Calculated properties

Calculations on ZrNbZn$_6$ in P4/mmm with PET-OMat-S (machine-learned potential) (remark: without LO-TO splitting) yield a highest zone-center phonon of 221 cm-1.
Calculations on NaAg$_3$HfS$_4$ in P$\bar{4}$3m with DFT-PBEsol (remark: without LO-TO splitting) yield a highest zone-center phonon of 371 cm-1.
Calculations on Bi$_4$Se$_3$O$_4$ in Amm2 (biaxial ε$_∥$ = -3.6%, (010) plane) with DFT-HSE06 (remark: without LO-TO splitting) yield a highest zone-center phonon of 438 cm-1.
With MACE-MPA-0 (machine-learned potential), we obtain for ZnScZr$_2$ in P4mm (remark: without LO-TO splitting) a highest zone-center phonon of 167 cm-1.
With r²SCAN+D3(BJ), we obtain for HfPtS$_3$Se in Cm (remark: without LO-TO splitting) a highest zone-center phonon of 333 cm-1.
With DFT-HSE06, we obtain for scheelite-type BaWO$_4$ (+3.6% [110]/[001] shear strain) (remark: without LO-TO splitting) a highest zone-center phonon of 960 cm-1. Measurements on unstrained BaWO4 (scheelite, I41/a) find a highest zone-centre phonon of 926 cm⁻¹ (single crystal, 300 K, Raman scattering).
Calculations on ZnAl2SiP4 in I-42m (on the lattice of ZnGa2SiP4) with MACE-MPA-0+D3(BJ) (machine-learned potential) (remark: without LO-TO splitting) yield a highest zone-center phonon of 452 cm-1.
Calculations on LaScGa2 in P4/mmm (+0.5% uniaxial strain along [001]) with DFT-HSE06 (remark: without LO-TO splitting) yield a highest zone-center phonon of 203 cm-1.
With MACE-MPA-0 (machine-learned potential), we obtain for MgAu$_3$In$_2$ in P$\bar{3}$m1 (remark: without LO-TO splitting) a highest zone-center phonon of 213 cm-1.
Calculations on In$_4$AlN$_3$Sb$_2$ in Imm2 with DFT-PBEsol (remark: without LO-TO splitting) yield a highest zone-center phonon of 638 cm-1.
With DFT-r2SCAN, we obtain for MgCu$_2$SiTe$_4$ in I$\bar{4}$2m (remark: without LO-TO splitting) a highest zone-center phonon of 353 cm-1.
Calculations on Pb$_3$ZnS$_3$Te in R3m with PET-MAD-S 1.6 (machine-learned potential) (remark: without LO-TO splitting) yield a highest zone-center phonon of 289 cm-1.
Calculations on Ba$_2$BiSbO$_6$ in R$\bar{3}$ (at 2 gigapascals) with DFT-PBEsol (remark: without LO-TO splitting) yield a highest zone-center phonon of 671 cm-1.
With MACE-MPA-0 (machine-learned potential), we obtain for MoSi2-type Au$_2$Al (biaxial ε$_∥$ = -1%, (001) plane) (remark: without LO-TO splitting) a highest zone-center phonon of 180 cm-1.
With HISS, we obtain for MgNb$_2$Rh$_3$ in P4/mmm (remark: without LO-TO splitting) a highest zone-center phonon of 308 cm-1.
With DFT-r2SCAN, we obtain for ordered Al$_{0.5}$Sc$_{0.5}$N in C2/m (biaxial ε$_∥$ = +3%, (100) plane) (remark: without LO-TO splitting) a highest zone-center phonon of 739 cm-1.
Calculations on BaAuZn$_2$Ga in Imm2 (at 2 gigapascals) with DFT-PBEsol (remark: without LO-TO splitting) yield a highest zone-center phonon of 185 cm-1.
With CHGNet 0.3.0 (machine-learned potential), we obtain for HfTa$_2$WO$_{10}$ in P4mm (+3.6% [110]/[001] shear strain) (remark: without LO-TO splitting) a highest zone-center phonon of 955 cm-1.
Calculations on BeTe in P4$_2$/mnm (under uniaxial strain of -1% in the [110] direction) with r²SCAN+D4 (remark: without LO-TO splitting) yield a highest zone-center phonon of 511 cm-1. Experiment gives BeTe (F-43m) a highest zone-centre phonon of 461 cm⁻¹ (film, Raman scattering).
Calculations on V$_2$Nb$_4$C$_3$ in P$\bar{3}$m1 with DFT-PBEsol (remark: without LO-TO splitting) yield a highest zone-center phonon of 658 cm-1.
Calculations on La$_2$Ag$_2$O$_5$ in C2/m (biaxial ε$_∥$ = -3%, (100) plane) with DFT-PBEsol (remark: without LO-TO splitting) yield a highest zone-center phonon of 607 cm-1.
With DFT-HSE06, we obtain for In$_3$AlSb$_2$As$_2$ in C2 (remark: without LO-TO splitting) a highest zone-center phonon of 334 cm-1.
With PET-OMat-S (machine-learned potential), we obtain for IrAlF$_6$ in R$\bar{3}$ (remark: without LO-TO splitting) a highest zone-center phonon of 641 cm-1.
With GFN1-xTB (tight binding), we obtain for CuPt-ordered InAlP2 in R3m (-1% biaxial strain in the (0001) plane) (remark: without LO-TO splitting) a highest zone-center phonon of 376 cm-1.
With DFT-r2SCAN, we obtain for Mg$_2$InN in R$\bar{3}$m (remark: without LO-TO splitting) a highest zone-center phonon of 499 cm-1.
Calculations on LiZn$_2$ScSe$_4$ in I$\bar{4}$2m with vdW-DF2 (remark: without LO-TO splitting) yield a highest zone-center phonon of 316 cm-1.
With rVV10, we obtain for Sr$_2$SnI$_6$ in C2/m (remark: without LO-TO splitting) a highest zone-center phonon of 142 cm-1.
With PET-OMat-S (machine-learned potential), we obtain for Ba2ZrMnO6 in Fm-3m (remark: not the ground state; without LO-TO splitting) a highest zone-center phonon of 688 cm-1.
With PET-OMat-S (machine-learned potential), we obtain for LuAu$_4$In in Cmmm (remark: without LO-TO splitting) a highest zone-center phonon of 133 cm-1.
Calculations on Ra$_3$BaO$_4$ in Cmmm with optPBE-vdW (remark: without LO-TO splitting) yield a highest zone-center phonon of 368 cm-1.
With DFT-PBEsol, we obtain for Sc$_4$Sb$_3$Se in Pm$\bar{3}$m (remark: without LO-TO splitting) a highest zone-center phonon of 245 cm-1.
Calculations on InGa$_2$AlAs$_4$ in Pmm2 (+1.6% (001) biaxial strain, out-of-plane dimension fixed) with PET-OMAD-S (machine-learned potential) (remark: without LO-TO splitting) yield a highest zone-center phonon of 347 cm-1.